{"formula": "ordered Ge2.5Si0.5N4", "sg": "I-4", "xc": "PBE", "elastic constant C33 [GPa]": 280.1, "elastic constant C44 [GPa]": 152.3, "Poisson's ratio (Hill average)": 0.267, "Vickers hardness (empirical estimate) [GPa]": 16.05, "longitudinal speed of sound in a polycrystal [km/s]": 7.955, "transverse speed of sound in a polycrystal [km/s]": 4.486}
{"formula": "Al1 As3 Ga2", "sg": "I-4m2", "xc": "PBEsol", "elastic constant C33 [GPa]": 108.1, "elastic constant C44 [GPa]": 53.32, "Poisson's ratio (Hill average)": 0.252, "Vickers hardness (empirical estimate) [GPa]": 6.315, "longitudinal speed of sound in a polycrystal [km/s]": 5.150, "transverse speed of sound in a polycrystal [km/s]": 2.967}
{"formula": "hexagonal cadmium telluride", "experiment": "CdTe (F-43m): longitudinal speed of sound 3.08 km/s, Debye temperature 158 K (from elastic constants, from measured elastic constants); CdTe (zincblende, F-43m): Poisson's ratio 0.41, transverse speed of sound 1.7 km/s (300 K)", "xc": "r2SCAN+D3(BJ)", "elastic constant C33 [GPa]": 72.01, "elastic constant C44 [GPa]": 11.22, "Poisson's ratio (Hill average)": 0.356, "longitudinal speed of sound in a polycrystal [km/s]": 3.231, "transverse speed of sound in a polycrystal [km/s]": 1.526, "elastic Debye temperature [K]": 156.8}
{"formula": "ordered Ge0.5Si0.5S2", "sg": "I-4", "xc": "PBEsol", "elastic constant C33 [GPa]": 44.20, "elastic constant C44 [GPa]": 28.74, "Poisson's ratio (Hill average)": 0.219, "longitudinal speed of sound in a polycrystal [km/s]": 4.062, "transverse speed of sound in a polycrystal [km/s]": 2.438, "elastic Debye temperature [K]": 284.3}